Simulation summary

[PET-MAD-S 1.6 (machine-learned potential)] rhombohedral LiNO3 (lithium nitrate) (space group R-3c), +0.5% uniaxial strain parallel to [11-20]: ΔE vs. the undeformed cell = 0.081 meV/atom, stress along the uniaxial loading direction (positive for tension) = 0.502 GPa
[PET-MAD-S 1.6 (machine-learned potential)] C15 YIr2 (space group Fd-3m), -0.5% biaxial strain in the (001) plane: V/N = 17.9 Å^3/atom [experiment: unstrained YIr2 (Fd-3m): volume = 17.75 Å³/atom (diffraction)]
[HSE06@PBE] SiGe5N8 (space group Pm), +0.75% uniaxial strain along [001]: theoretical band gap Eg = 3.97 eV
[revTPSS] L10 PtCo (space group P4/mmm) (remark: not the ground state): DOS within ~0.4 eV of EF = 1.196 states/eV per atom, largest local spin magnetic moment μ_spin = 1.647 μB [experiment: ordered moment = 1.7 μB (for Co, on a powder)]
[PET-OMat-S (machine-learned potential)] trigonal LaLuO3 (lanthanum lutetium oxide) (space group P3m1) (remark: without LO-TO splitting): highest Γ-point phonon frequency = 515 cm-1
[r2SCAN meta-GGA] monoclinic ordered ZnS0.75Se0.25 (space group Pm), +0.75% uniaxial strain parallel to [001]: hole eff. mass (directional harmonic avg.) = 0.442 mₑ, ΔE vs. the undeformed cell = 0.290 meV/atom, stress along the uniaxial loading direction (positive for tension) = 0.674 GPa
[DFT-LDA] PtSSe, nanosheet, biaxial strain ε∥ = +3%: ΔE vs. the undeformed cell = 20.70 meV/atom, mean in-plane stress (σxx + σyy)/2 (negative in compression) = 2.920 N/m
[SCAN] tetragonal Li6CdO4 (space group P4_2/nmc): electron effective mass = 0.57 mₑ